DFT results

tetragonal Al1 O6 Pb2 Ta1 (space group P4/mmm), (001) plane strained biaxially by +0.5% | PBE (remark: doubtful) | mean electron mass 0.44 m_e
rhombohedral Ga1 Sb1 Se1 Te2 (space group R3m) | LDA | volume 26.7 Å³/atom
dyscrasite (Ag₃Sb) (space group Pmm2) | LDA | volume 18.4 Å³/atom; vs measured: volume 18.93 Å³/atom (diffraction)
trigonal Pt1 Sb2 Zn1 (space group P3̄m1) | PBE | energy of formation -0.23 eV/atom